Computed values

PBE+D3(BJ) gives a Te_Br center in CdI2-type magnesium bromide in P-3m1 (under -0.5% of biaxial strain in the (0001) plane, 1 in 18) a calculated largest gap near EF of 3.145 eV and a calculated highest occupied to lowest unoccupied eigenvalue gap of 0.000 eV. When undoped MgBr2 (P-3m1) is measured, the band gap is 8.2 eV.

GGA-PBE gives the orthorhombic ordered Hf0.5Ti0.5GeSi (110) surface in F222 (6.5 Å film) a workfunction of 4.57 eV.

GGA-PBE predicts that a neutral V_Si center (site 1 of 8) in monoclinic CGe3Si4 in Pm (32-atom cell) has an average outward movement of the atoms coordinating the defect site of -0.195 Å and a maximum host-atom displacement Δr_max of 0.556 Å.

GGA-PBEsol predicts that monoclinic ordered Sc0.5In0.5N in P2/m has an average volume per atom of 11.9 Å³/atom.

HSE06@PBE gives a neutral V_Te center (site 4 of 4) in a sheet of BiSbSeTe2 (20-atom cell) (remark: doubtful) an ionization potential of 4.86 eV.

SCAN gives the tetragonal yttrium tantalate (100) surface in I-4m2 (8.0 Å film) an ionization potential of 6.88 eV.

GGA-PBE gives a freestanding sheet of BrClFeI2Mg a maximum spin magnetic moment on a single atom of 3.425 μ_B.

PET-OMat-S (machine-learned potential) gives a B_Si center (site 2 of 5) in trigonal Ge7Si5 in P3m1 (1 in 15) an energy of substitution of 0.83 eV.

GGA-PBEsol predicts that the orthorhombic NbO4Ti (100) surface in Cmmm (6.6 Å film) has an average nearest-neighbour interatomic distance of 1.896 Å, an extent of the slab's atomic coordinates along the surface normal of 6.222 Å and a shortest interatomic distance of 1.808 Å.

GGA-PBEsol predicts that a neutral Sb_As center (site 4 of 5) in monoclinic Al2As5In4Sb in Cm (36-atom cell, from the pure elements) has a formation energy E_f of 0.53 eV.

SevenNet-l3i5 (machine-learned potential) gives the tetragonal FeSb4Ti (100) surface in I422 (6.6 Å film) a surface energy per unit area of 0.14 J m-2.

GGA-PBEsol predicts that monoclinic BaCl3Mg2P3Sr3 in Cm has a crystal density of 3.088 g/cm3, an average nearest-neighbour interatomic distance of 2.663 Å, a cell parameter a of 16.08 Å, a unit-cell parameter b of 4.226 Å, a lattice constant c of 10.93 Å and a β (conventional cell) of 110.2 deg.

r2SCAN+D3(BJ) predicts that the (11-20) surface of Al2PSb in R3m (14.4 Å film) has a CBM depth below vacuum of 4.37 eV.

GGA-PBEsol predicts that F substituting for O in a sheet of YOI (1 in 8) has a cell parameter a of 3.891 Å, a height difference Δz between the highest and lowest atoms of 5.948 Å, an average distance from the impurity site to the 4 nearest atoms of 2.334 Å and a per-atom area change ΔA/A0 of -0.053 %.

r²SCAN predicts that the cubic palladium ditelluride (001) surface in Pa-3 (10.2 Å film) (remark: doubtful: it includes the strain energy of another functional's geometry) has a surface energy per unit area of 0.28 J m-2.

GGA-PBE gives orthorhombic titanium dioxide in Pnma an average volume per atom of 17.1 Å³/atom. In experiments on TiO2 (P42/mnm), the volume is 10.41 Å³/atom (diffraction).

PET-OMAD-S (machine-learned potential) predicts that HfZrN2 in C2/m has an average volume per atom of 11.6 Å³/atom.

GGA-PBE gives the tetragonal hafnia (100) surface in P42/nmc (9.0 Å film) an average nearest-neighbour interatomic distance of 2.056 Å, an extent of the slab's atomic coordinates along the surface normal of 7.332 Å and a shortest interatomic distance of 2.002 Å.

r2SCAN+D3(BJ) gives a (100) thin film of AlNaSi (about 8 Å thick, with Tl for the outermost Al) a workfunction of 3.70 eV.

PBE+D3(BJ) predicts that an As_Te center in trigonal hafnium ditelluride in P-3m1 (under -2% of biaxial strain in the (0001) plane, 1 in 18) has a cell parameter a of 3.811 Å, a lattice constant c of 6.596 Å, an average distance from the impurity site to the 3 nearest atoms of 2.630 Å and an atomic volume change ΔΩ/Ω0 of -0.728 %.

WC gives the cubic cobalt (111) surface in Fm-3m (18.0 Å film) a magnetization M of 1.64 Bohr magnetons per atom.

PET-OMat-S (machine-learned potential) predicts that the (100) surface of Nb5V2 in C2/m (13.9 Å film) has a surface energy per unit area of 2.06 J m-2.

GGA-PBE gives the (100) surface of ScCo2Si2 in I4/mmm (3.7 Å film) a workfunction of 4.51 eV.

PET-OMat-S (machine-learned potential) gives trigonal Al2B2N3P in P3m1 a compression modulus of 190 GPa.

GGA-PBEsol predicts that a neutral V_Si center (site 2 of 2) in triclinic ordered Si0.5Ge0.5O2 in P1 (24-atom cell) has a total spin moment ms of the cell of 4 μ_B.

GFN1-xTB (tight binding) predicts that diamond-cubic germanium has an average volume per atom of 24.4 Å³/atom. In experiments on it, the volume is 22.63 Å³/atom (diffraction).

r²SCAN predicts that the rhombohedral Li2Si (11-20) surface in R-3m (8.6 Å film) has a DOS within ~0.2 eV of EF of 0.184 states/eV per atom.

r²SCAN gives TaGe2 in P6222 a DOS within ~0.2 eV of EF of 0.341 states/eV per atom.

GGA-PBE gives tetragonal ordered AgIn0.5Ga0.5Te2 in I-4 a calculated bandgap of 0.37 eV. In experiments on AgIn0.5Ga0.5Te2 (alloy, I-42d), the band gap is 1.12 eV (film, 295 K, optical absorption edge).

r²SCAN predicts that hexagonal N6TaV5 in P-62m has a formation energy per atom of -1.27 eV/atom.

GGA-PBEsol gives the tetragonal GaIn2NSb2 (100) surface in I-4m2 (4.1 Å film) (remark: doubtful) a DOS within ~0.2 eV of EF of 0.093 states/eV per atom.

GGA-PBEsol predicts that the CsCl-type ruthenium aluminide (110) surface (10.6 Å film) (remark: doubtful: it includes the strain energy of another functional's geometry) has a surface energy per unit area of 2.53 J m-2.